Compound; Space group; Case; Theory; Average volume per atom [Å^3/atom]; expt.
In2Al5P7; I-4m2; -; SevenNet-l3i5 (machine-learned potential); 22.4; -
SnPb; Fm-3m; -; PBE; 31.8; -
vacancy-ordered double perovskite Cs2SnCl6; -; -; PBEsol+D3(BJ); 28.3; volume = 30.78 Å³/atom (diffraction)
rhombohedral GeTe; -; +1.2% strain applied along the [0001] axis; RPBE; 29.6; unstrained GeTe (Fm-3m): volume = 27.27 Å³/atom (diffraction)
BN; P63/mmc; -; AM05; 5.3; BN (F-43m): volume = 5.91 Å³/atom (diffraction)
RuPt; P-6m2, #187; -1.5% isotropic strain within the (11-20) plane; r2SCAN; 14.3; -
ordered Sb0.5PAs0.5Ga; Imm2, #44; -; PBE; 23.8; -
ScAg; P4/nmm, #129; -; LAK; 21.7; ScAg (Pm-3m): volume = 19.86 Å³/atom (diffraction)
rock-salt LiI; -; -; PBEsol; 25.7; volume = 27.00 Å³/atom (diffraction)
Sc2O3; C2/m, #12; -3.6% strain applied along the [001] axis; rigid-ion Morse (force field); 12.1; unstrained Sc2O3 (Ia-3): volume = 11.92 Å³/atom (diffraction)
SiO2; I-4, #82; -1.5% isotropic strain within the (110) plane; PBE; 16.1; unstrained SiO2 (P3221): volume = 13.03 Å³/atom (diffraction)
Bi2Te3; R-3m, #166; -; PET-OMat-S+D3(BJ) (machine-learned potential); 33.8; volume = 33.87 Å³/atom (diffraction)
PbSi2C3; P3m1; at 3 GPa; PET-OMat-S (machine-learned potential); 12.7; -
ordered Hf0.5Zr0.25Ti0.25O2; P-42m, #111; -; PBE+U; 11.1; -
ordered In0.75Ga0.25P; R3m, #160; +1.5% strain applied along the [0001] axis; MACE-MPA-0 (machine-learned potential); 25.5; -
Hf2TiRuN4; Pmmm, #47; P = 6 GPa; LDA; 10.2; -
VCuI2F; C2/m, #12; P = 3 GPa; SevenNet-l3i5 (machine-learned potential); 22.5; -
ordered PbZr0.5Ti0.5O3; Amm2, #38; -; PBE; 14.4; -
rock-salt LiBr; Fm-3m; at 5 GPa; PET-OMAD-S (machine-learned potential); 17.4; LiBr (Fm-3m) at ambient pressure: volume = 20.81 Å³/atom (diffraction)
MgMnSe2; Cm, #8; -; PET-OMat-S+D3(BJ) (machine-learned potential); 25.2; -
Ta3Ti2C5; C2/m, #12; +1.5% strain applied along the [010] axis; r2SCAN; 10.9; -
ordered In0.75Ga0.25As; R3m, #160; +2.4% strain applied along the [0001] axis; PBE; 28.6; -
Zn8S5Se3; P3m1; +3% biaxial strain in the (0001) plane; PBEsol; 21.2; -
ordered Mg0.5Cd1.5CuO3; P3m1, #156; -; SevenNet-l3i5 (machine-learned potential); 14.1; -